According to GW (G0W0@r2SCAN), orthorhombic GaAlPAs (space group Pmm2, orthorhombic) ((100) in-plane biaxial strain of +2.25%) has a calculated smallest direct gap of 2.175 eV. According to DSH, orthorhombic HfZr2TiO8 (space group C222, orthorhombic) has a calculated smallest direct gap of 5.867 eV. According to HSE06 hybrid DFT, orthorhombic Zn2OS (space group Pmmn, orthorhombic) has a calculated smallest direct gap of 2.677 eV. According to rev-vdW-DF2, P4SO7 (space group P-1) has a calculated smallest direct gap of 3.881 eV. At the HSE06 hybrid DFT level, rhombohedral Pb3ZnS2Se2 (space group R3m, rhombohedral) shows a calculated smallest direct gap of 0.751 eV. At the HSE06+D3(BJ) level, SiO2 (space group P-3m1) shows a calculated smallest direct gap of 8.852 eV. Experiment gives SiO2 (P42/mnm) an optical gap of 8.75 eV (single crystal, 290 K, optical absorption threshold). According to GLLB-SC, cubic BeZn3Se4 (space group P-43m, cubic) (under uniaxial strain of -3% in the [001] direction) has a calculated smallest direct gap of 2.967 eV. According to GLLB-SC, hexagonal Mg2ZnBN3 (space group P6_3/mmc, hexagonal) ((0001) in-plane biaxial strain of -2.25%) has a calculated smallest direct gap of 2.230 eV. According to r2SCAN50, trigonal Mg3Zn3S4Se2 (space group P3m1, trigonal) (under uniaxial strain of +2% in the [1-100] direction) has a calculated smallest direct gap of 5.623 eV. At the GW (G0W0@HSE06) level, scheelite SrWO4 (space group I41/a) (+1.5% shear strain between [001] and [100]) shows a calculated smallest direct gap of 7.126 eV. According to DD-r2SCANH, Cs2NaScCl6 double perovskite (space group Fm-3m) (-2% biaxial strain in the (001) plane) has a calculated smallest direct gap of 7.598 eV. At the HISS level, triclinic C18H12N2O2 (space group P-1, triclinic) shows a calculated smallest direct gap of 2.000 eV and a hole mass (harmonic mean over directions) of 2.996 m_e. Experimentally, C18H12N2O2 (P-1) has an optical gap of 2.1 eV (film, UV-Vis absorption onset). According to B3PW91, Ag3InAl2Se6 (space group I-4) (at 2 GPa) has a calculated smallest direct gap of 2.096 eV. At the GW (G0W0@r2SCAN) level, rhombohedral Ba2SrTa2O8 (space group R-3m, rhombohedral) (fixed Ba2SrV2O8 cell) shows a calculated smallest direct gap of 6.360 eV. At the WC level, Pb4Mg2Se5Te (space group P-3m1) shows a calculated smallest direct gap of 0.365 eV. At the HSE06 hybrid DFT level, monoclinic BaSr4SnS6 (space group C2/m, monoclinic) shows a calculated smallest direct gap of 3.019 eV and a median energy of the optical transitions of 6.168 eV. At the r2SCANh level, 4H-Ge (space group P63/mmc) (+1.5% shear strain between [11-20] and [1-100]) shows a calculated smallest direct gap of 0.630 eV and a median energy of the optical transitions of 3.970 eV. At the DFT-LDA level, PdPtOCl2 (space group C2/c) shows a calculated smallest direct gap of 0.839 eV. According to r2SCAN meta-GGA, monoclinic Ag4Hg2Sn2SOTe6 (space group Cm, monoclinic) has a calculated smallest direct gap of 0.225 eV. According to RS-DDH, tetragonal CsAgCdTe2 (space group I-4m2, tetragonal) has a calculated smallest direct gap of 1.819 eV and a median energy of the optical transitions of 5.204 eV. At the DFT (PBEsol) level, orthorhombic CaN6 (space group Fddd, orthorhombic) shows a calculated smallest direct gap of 3.416 eV. At the MN12-SX level, monoclinic C5H3Cl2HgI2Bi (space group C2/c, monoclinic) shows a calculated smallest direct gap of 2.410 eV. At the HSE06 hybrid DFT level, orthorhombic GeSe2 (space group Fdd2, orthorhombic) ((100) in-plane biaxial strain of +2.4%) shows a calculated smallest direct gap of 2.597 eV. Experiment gives unstrained GeSe2 (P21/c) a band gap of 2.5 eV (crystalline). According to GW (G0W0@r2SCAN), hexagonal InGaO3 has a calculated smallest direct gap of 3.596 eV. In experiments on InGaO3 (β-Ga2O3 type, C2/m), the band gap is 3.3 eV (approximate). At the HSEsol level, tetragonal SnGe7 (space group P-4m2, tetragonal) shows a calculated smallest direct gap of 0.223 eV. Experiment gives SnGe7 (alloy, Fd-3m) a band gap of 0.49 eV (film, 4 K, photoluminescence peak). According to GW (G0W0@r2SCAN), rhombohedral Ba4N2HCl (space group R-3m, rhombohedral) has a calculated smallest direct gap of 1.950 eV. At the HSE06 hybrid DFT level, B2 MgO shows a calculated smallest direct gap of 5.354 eV. In the lab, MgO (magnesia, Fm-3m) shows a band gap of 7.8 eV. According to HSE06 hybrid DFT, orthorhombic ScBiO4 (space group Cmmm, orthorhombic) (remark: doubtful: two programs disagree under PBEsol) has a calculated smallest direct gap of 1.881 eV. According to Hartree-Fock, scheelite-type CaWO4 has a calculated smallest direct gap of 13.93 eV. According to rSCAN, monoclinic Ag5S2Cl (space group C2/m, monoclinic) has a calculated smallest direct gap of 2.249 eV. At the DSH level, orthorhombic Ba2ZnO3 (space group Immm, orthorhombic) (under uniaxial strain of -1% in the [100] direction) shows a calculated smallest direct gap of 3.272 eV. According to TPSS, rhombohedral Tl3AsSe3 (space group R3m, rhombohedral) has a calculated smallest direct gap of 0.569 eV. In experiments on it, the band gap is 1.3 eV.